MgVAs2 (space group #194) | PBEsol (remark: doubtful: it includes the strain energy of another functional's geometry) | formation energy from the elements: -0.35 eV atom⁻¹
InSbSe2Te, sheet | r2SCAN (remark: doubtful) | valence band maximum below the vacuum level: 5.90 eV
Co2AgZn (space group #12) | LDA | mean atomic volume: 12.2 A^3/atom
gallium monosulfide, isolated sheet | PBE+D3 | conduction band minimum below the vacuum level: 3.50 eV
Zn2TeS (space group #8) | SevenNet-l3i5 (machine-learned potential) | formation energy from the elements: -0.57 eV atom⁻¹
cassiterite (tin(IV) oxide) | rigid-ion Morse (force field) | G_Hill: 116.7 GPa | aggregate Young's modulus Y (VRH): 296.1 GPa | elastic modulus C11: 302.2 GPa | elastic modulus C12: 188.1 GPa | elastic modulus C13: 131.4 GPa | elastic modulus C33: 421.6 GPa [experiment: shear modulus 101.8 GPa (cassiterite (rutile structure), 298 K, isotropic average), Young's modulus 263 GPa (298 K), C11 261.7 GPa (single crystal), C12 177.2 GPa (cassiterite (rutile structure), 298 K), C13 155.5 GPa (single crystal), C33 449.6 GPa (cassiterite (rutile structure), 298 K)]
gallium monoselenide, isolated sheet, two monolayers stacked with a 180° twist, selenium above selenium | PET-OMAD-S+D3(BJ) (machine-learned potential) | binding energy per unit area between the two layers: 0.330 J/m2
indium(II) sulfide, isolated sheet, parallel bilayer, S-on-S stacking | optB88-vdW | valence band maximum below the vacuum level: 6.51 eV
Ni2Pt2GeSi3 (space group Pm), 1 + 1 superlattice | PBEsol | mean atomic volume: 13.7 A^3/atom
CoPd (space group #164), 3:3 superlattice | PBE | calculated density: 10.32 g/cm3 | mean distance to the closest neighbouring atom: 2.558 Å | lattice parameter a: 2.673 Å | c-axis length: 12.89 Å | Pd–neighbour distance averaged over the 12 closest atoms: 2.722 Å | Co–neighbour distance averaged over the 12 closest atoms: 2.599 Å
KTlPb2I6 (space group #38), 1:1 superlattice | r2SCAN | calculated VBM–CBM gap: 2.68 eV
PtAg2Au2 (space group P2/m), 1 + 1 superlattice | PBE (remark: doubtful: it includes the strain energy of another functional's geometry) | formation energy from the elements: -0.02 eV atom⁻¹
MoWO6 (space group #225), 1:1 superlattice | LAK | formation energy from the elements: -2.21 eV atom⁻¹
FeNiB2 (space group #26) | PBEsol | formation energy from the elements: -0.41 eV atom⁻¹
AlInGaSb3 (space group #115), 1:1 superlattice | PBE | mean atomic volume: 32.2 A^3/atom
GeSb2Se4, sheet, two layers, parallel, Se over Ge | PBE | calculated VBM–CBM gap: 0.00 eV